[GGA-PBE] SrLaIr (F-43m): net magnetic moment μ = 0.0 μ_B/atom
[r²SCAN] RbAcTiO4 (P4/nmm): net magnetic moment μ = 0.0 μ_B/atom
[r²SCAN] Er5Pt3 (I4/mcm), (112) surface: vacuum work function = 3.3 eV
[r²SCAN] Ca2(PF6)2ClF (P-1): mass density = 2.94 g/cm3, E_hull (compound itself excluded from the hull) = 5 meV/atom, E_coh = 4.48 eV atom⁻¹
[HSE06+D3] chalcopyrite CuAlTe2: calculated smallest direct band-gap energy Eg,dir = 2.27 eV, mass density = 5.46 g/cm3, E_hull (compound itself excluded from the hull) = -46 meV/atom [experimental value: band gap 2.18 eV (single crystal, 80 K, absorption edge from transmission and reflection), density 5.5 g/cm³ (chalcopyrite)]
[r²SCAN] La2LuYO6 (P21/c), interstitial O: binding energy of a single interstitial O atom = -0.59 eV, change in cell volume induced by one extra oxygen atom = 9.6 Å3, net cell magnetic moment change ΔM for one added O atom = 0.00 μB
[r²SCAN] SmIr4B4 (P42/n): V/N = 13 Å^3/atom
[our DFT code (PBEsol)] Si: the Si(001) surface with 2 F added, structure ab379c: net change in energy since the start = -0.08 eV
[r2SCAN+rVV10] CdTeO4(010) (P2/c): surface formation energy = 0.8 J m-2
[r²SCAN] α-NaVO3 (C2/c): V/N = 14 Å^3/atom [experimental value: NaVO3 (Cc): volume 13.74 Å³/atom (diffraction)]
[r²SCAN] CaPd3 (Pm-3m), B_i: binding energy of a single interstitial B atom = 2.20 eV, change in cell volume induced by one extra boron atom = 6.8 Å3, net cell magnetic moment change ΔM for one added B atom = 0.00 μB
[r²SCAN] B33 HfNi (Cmcm), (010) surface, no spin: vacuum work function = 4.0 eV
[VASP (PBEsol with hybrid band edges)] GaP containing 10^16.72 Zn atoms/cm³, grown at 850 °C and anion richness 0.48 (0 = anion-poor, 1 = anion-rich) (remark: in holes, at the solubility limit): log10 of the doping limit in cm⁻³ = 19.13
[r²SCAN] schreibersite-type FeNi2P: calculated bandgap energy = 0.0 eV
[r2SCAN+rVV10] Ca2MgH2O2 (I4/mmm): formation energy from the elements = -2.0 eV atom⁻¹
[r²SCAN] LuRe2BC (Cmcm): V/N = 13 Å^3/atom
[VASP (PBE-MBD)] CH2(CH3)2 structure: molar lattice energy = 34.6 kJ mol⁻¹, molar volume Vm = 53.3 cm³/mol
[r²SCAN] AcCuSi3(111) (I4mm): surface formation energy = 0.9 J m-2
[our DFT code (PBE)] Os(0001) at +1.5% strain, 25 °C, 100 Pa: minimum site-exchange energy with the second layer = 0.00 eV, Ea(OH + H) = 0.83 eV
[HSE] TiO2-II (Pbcn): calculated smallest direct band-gap energy Eg,dir = 4.28 eV [experimental value: TiO2 (anatase, I41/amd): smallest direct gap 3.5 eV]
[r²SCAN] Mo2GaC MAX phase (P63/mmc): mass density = 8.58 g/cm3, E_coh = 5.55 eV atom⁻¹, electronic density of states at the Fermi level N(EF) = 0.542 per eV per atom [experimental value: density 8.79 g/cm³ (theoretical density from lattice parameters)]
[GGA-PBE] KSc4Ru2Te (Cmcm): mass density = 4.75 g/cm3, E_coh = 4.84 eV atom⁻¹, electronic density of states at the Fermi level N(EF) = 0.43 per eV per atom
[HSE06, with the vacuum from r2SCAN+rVV10] Rb2HgF4(001) (I4/mmm): ionisation potential at the HSE06 level = 6.56 eV, electron affinity χ calculated with HSE06 = 2.96 eV
[r²SCAN] Sr2InN (Cmcm): mass density = 4.83 g/cm3, E_hull (compound itself excluded from the hull) = 18 meV/atom, E_coh = 3.34 eV atom⁻¹, electronic density of states at the Fermi level N(EF) = 0.36 per eV per atom